## Zr2TiAu (Ama2)
DFT-r2SCAN results
44 component of the elastic stiffness tensor in Voigt notation: 79.0 GPa
55 component of the elastic stiffness tensor in Voigt notation: 50.5 GPa
66 component of the elastic stiffness tensor in Voigt notation: 51.7 GPa

## FePd8Al2 (C2/m)
DFT-r2SCAN results
11 component of the elastic stiffness tensor in Voigt notation: 256 GPa
12 component of the elastic stiffness tensor in Voigt notation: 139 GPa
13 component of the elastic stiffness tensor in Voigt notation: 114 GPa
22 component of the elastic stiffness tensor in Voigt notation: 226 GPa
23 component of the elastic stiffness tensor in Voigt notation: 148 GPa
33 component of the elastic stiffness tensor in Voigt notation: 266 GPa

## Cs3Ba(PO4)2 (C2/m)
r2SCAN shifted to the HSE06 gap results
refractive index at 589 nm for light polarized along b: 1.69
n(589 nm) at 21° from c: 1.77
n(589 nm) at 17° from the a axis: 2.02

## La3Mg3Pt2Cu (P-62m)
DFT-r2SCAN results
remark: metallic, and in good metals electrons carry most of the heat
electronic thermal conductivity from the Wiedemann–Franz law at 300 K: 16 W/(m K)
Pugh's ratio B/G: 2.59
longitudinal wave velocity: 3.73 km/s
transverse acoustic velocity: 1.88 km/s
average speed of sound: 2.11 km/s
Debye temperature TD: 219 K
minimum lattice thermal conductivity: 0.51 W/(m K)

## hcp aluminum (P63/mmc)
DFT-r2SCAN results
11 component of the elastic stiffness tensor in Voigt notation: 144 GPa
12 component of the elastic stiffness tensor in Voigt notation: 69.0 GPa
13 component of the elastic stiffness tensor in Voigt notation: 58.5 GPa
33 component of the elastic stiffness tensor in Voigt notation: 141 GPa
44 component of the elastic stiffness tensor in Voigt notation: 18.2 GPa

## YPdZn (Cmcm)
DFT-r2SCAN results
average Bader volume per Y atom: 16.0 Å³
average Bader volume per Pd atom: 24.6 Å³
average Bader volume per Zn atom: 17.6 Å³

## Lu5Sn3O (I4/mcm)
DFT-r2SCAN results
density of states at the Fermi energy including spin-orbit interaction: 0.40 per eV per atom

## C4H6CdClN3O3S (P-1)
DFT-HSE06 results
calculated direct band gap: 6.30 eV
calculated band gap including spin-orbit coupling: 6.27 eV

## C5H12CuN2O4 (P-1)
r2SCAN+rVV10 results
E_f: -0.27 eV per atom

## Ba5Mg (C2/m)
DFT-r2SCAN results
E_f: -0.02 eV per atom

## MgPd6In (P-6m2)
DFT-r2SCAN results
average net Bader charge per Mg atom: 1.61 e
average net Bader charge per Pd atom: -0.41 e
average net Bader charge per In atom: 0.85 e

## BaAl2TiO6 (C2/c)
DFT-r2SCAN results
band gap pressure coefficient: 32.7 meV/GPa
calculated band gap volume deformation potential: -3.76 eV
calculated derivative of the smallest direct gap with respect to ln V: -3.99 eV
bulk modulus of elasticity: 115 GPa

## Li2Sn (Cmcm)
DFT-r2SCAN results
absorptive part of the interband relative permittivity at 3 eV: 17
absorptive part of the interband relative permittivity at 5 eV: 4.2

## BaLa3Mn4O10 (Cc)
r2SCAN+U results
separation of the two highest valence bands in the VBM spin channel: 0.48 eV

## MgMnF6 (R-3)
r2SCAN+U results
local magnetic moment on Mn: 2.49 μB

## K3PuP2S8 (P21/c)
r2SCAN+rVV10 shifted to the HSE06 gap results
refractive index extrapolated to infinite wavelength: 2.02
electronic dielectric constant: 4.08
n at 589 nm: 2.08
birefringence Δn at long wavelengths: 0.047
Δn(589 nm): 0.072
Abbe no.: 19

## CsAuPuS3 (Cmcm)
r2SCAN+rVV10 shifted to the HSE06 gap results
refractive index na at 589 nm: 2.61
refractive index at 589 nm for light polarized along b: 2.45
index of refraction along c at a wavelength of 589 nm: 2.56

## MgHfZnSn (Pmmm)
DFT-r2SCAN results
unscreened plasma energy of the conduction electrons: 5.48 eV
smallest eigenvalue of the unscreened plasma frequency tensor: 5.04 eV
position of the lowest plasmon resonance: 14.59 eV
solar energy absorption of an opaque layer: 43 %
visible transmittance T_vis at a film thickness of 10 nm: 21 %
spectral extent of optical hyperbolicity: 0.00 eV

## CaLaIr4 (F-43m), 193Ir Mössbauer spectrum
DFT-r2SCAN results
isomeric shift of iridium referred to Ir metal: 1.19 mm/s

## La2MoO6 (I-42m)
DFT-HSE06 results
calculated direct band gap: 5.15 eV
calculated band gap including spin-orbit coupling: 5.01 eV
lab value: band gap = 3.65 eV (powder, absorption edge from reflection spectrum)

## Pu(OH)2Br (P21/m)
r2SCAN+U results
O–H nearest-neighbor distance: 0.97 Å
Pu–O nearest-neighbor distance: 2.41 Å
H–Br nearest-neighbor distance: 2.64 Å

## RaSr3Cl8 (I4/mmm)
r2SCAN+rVV10 results
E_f: -2.92 eV per atom

## Ba2VO4 (Pnma)
r2SCAN+U results
valence-band effective DOS at 300 K: 1.3e+21 cm^-3
separation of the two highest valence bands in the VBM spin channel: 0.00 eV

## WRh2Pt (Ama2)
DFT-r2SCAN results
atomic volume: 14.4 Å^3/atom